crystal  space group  system  theory  remark  result  experiment
PdNiCuIn  I4̄m2  -  r²SCAN  -  resistivity from phonons at 300 K (in the basal plane) 5.619 μΩ cm; resistivity from phonons at 300 K (along c) 2.737 μΩ cm; electron-phonon coupling constant λ 0.142; electrons' mean free path at 300 K 26.38 nm  -
NbWSe₂Te₂  P3m1  -  rev-vdW-DF2  without LO-TO splitting  top optical phonon 281 cm⁻¹  -
Au5Sn  C2/m  -  HSE  -  volume 18.4 Å³ per atom  Au5Sn (R32): volume 17.88 Å³/atom (diffraction)
VCo₃Al₂  P4/mmm  -  GGA-PBEsol  -  transverse speed of sound in a polycrystal 3.636 km/s; elastic Debye temperature 536.8 K  -
cobalt disilicide  I4/mcm  at 6 GPa  r²SCAN  -  volume 11.5 Å³ per atom  CoSi2 (Fm-3m) at ambient pressure: volume 12.87 Å³/atom (diffraction)
LiC2HO2  P-1  +1.5% uniaxial strain along [100]  HSE  doubtful: the step to a band edge, which was taken from another method's bands, may not hold here  computed band gap 4.60 eV  -
NaZnCdAlSe3S  P1  -  r²SCAN  -  density 4.122 g/cm³; mean distance to the nearest neighbour 2.412 Å; lattice constant a 6.103 Å; lattice constant b 6.115 Å; lattice constant c 6.841 Å; mean distance from Cd to its 4 nearest neighbours 2.654 Å  -
Rb2Na2MgZn3As4  Fmm2  at 4.5 GPa  r²SCAN  without LO-TO splitting  top optical phonon 324 cm⁻¹  -
NiInSn  I4/mmm  -  GGA-PBEsol  without LO-TO splitting  top optical phonon 187 cm⁻¹  -
AgCuAl₂O₄  P6̄m2  -  MACE-MPA-0 (machine-learned potential)  -  lowest optical phonon at the zone centre (negative if imaginary) 70.31 cm⁻¹  -
NbVFe  Imma  +2.4% biaxial strain in the (010) plane  PBEsol+SOC  -  density of states within about 0.2 eV of the Fermi level 1.270 states/eV per atom; largest spin moment on one atom 0.938 μB; largest orbital moment on one atom, in size 0.039 μB  -
Sr₂Fe₂OSe₂F₂  I4/mmm  at 12 GPa  r²SCAN-L  -  net moment 0.82 μB per atom  -